{"formula": "SrCdCl4", "sg": "I41/a, No. 88", "xc": "DFT-r2SCAN", "E_form [eV/atom]": -2.1}
{"formula": "Ba2NiRuO6", "sg": "P-3m1, No. 164", "xc": "DFT-r2SCAN", "maximum on-site magnetic moment [Bohr magnetons]": 1.71, "volume magnetization μ0M [T]": 0.36, "unsigned degree of spin polarisation at EF [%]": 100, "energy of the lowest non-ferromagnetic order relative to the ferromagnetic state [meV per magnetic atom]": 15}
{"formula": "Ti2Si", "sg": "I4/mcm, No. 140", "xc": "phonons alone in r2SCAN, at 300 K", "r2SCAN electron mean free path at 300 K, including any spin-orbit correction [nm]": 8.9, "phonon-limited electrical resistivity at 300 K (r2SCAN, including any spin-orbit correction) [μΩ-cm]": 25.66}
{"formula": "CsCu3O2", "sg": "P-3m1", "xc": "DFT-HSE06", "remark": "relaxed again to a volume 8% larger than its try's", "frequency of the highest optical mode at Γ calculated with the HSE06 hybrid functional, neglecting LO–TO splitting [cm^-1]": 610, "HSE06 IIR of the most intense line [km/mol per formula unit]": 503, "ΣI_IR/V (all modes, HSE06) [km/mol per Å³]": 4.95, "HSE06-calculated ratio of the strongest infrared line's strength to the summed strength of all lines [%]": 75, "wavenumber of the most intense infrared band calculated with HSE06 [cm^-1]": 595}
{"formula": "Ti5Ru", "sg": "P4/mmm, No. 123", "xc": "DFT-r2SCAN", "magnetic moment per atom [μB per atom]": 0.0}
{"formula": "YIr3", "sg": "R-3m", "case": "(01-18) surface", "xc": "DFT-r2SCAN", "surface energy per unit area [J m⁻²]": 2.1}
{"formula": "Li11TiBi5", "sg": "Cm", "xc": "DFT-r2SCAN", "piezoelectric d coefficient for hydrostatic loading [pC/N]": 4.0, "largest shear piezoelectric strain constant [pC/N]": 12.2, "maximum thickness-shear electromechanical coupling coefficient k² [%]": 1.3}
{"formula": "La4O4S3", "sg": "Amm2, No. 38", "xc": "DFT-HSE06", "maximum directional lattice thermal conductivity κ_lat at T = 300 K (BTE with HSE06 force constants) [W/(m·K)]": 7.27}
{"formula": "YThAs2 (001) surface", "sg": "I41/amd, No. 141", "xc": "r2SCAN+rVV10", "work function [eV]": 3.2}
{"formula": "monoclinic yttrium oxide", "expt.": "Y2O3 (cubic, Ia-3): formation enthalpy = -1905 kJ/mol, or -3.949 eV/atom (thermochemical tables)", "xc": "PBE0", "E_form [eV/atom]": -3.7}
{"formula": "MgSb2O6", "sg": "P42/mnm", "xc": "strained cells' stresses (r2SCAN)", "AMSET input longitudinal modulus [GPa]": 330}
{"formula": "yellow-phase rubidium tin iodide", "sg": "Pnma, No. 62", "xc": "HSE06, with r2SCAN's spin-orbit correction", "theoretical energy gap of the photodiode's absorbing layer [eV]": 2.38}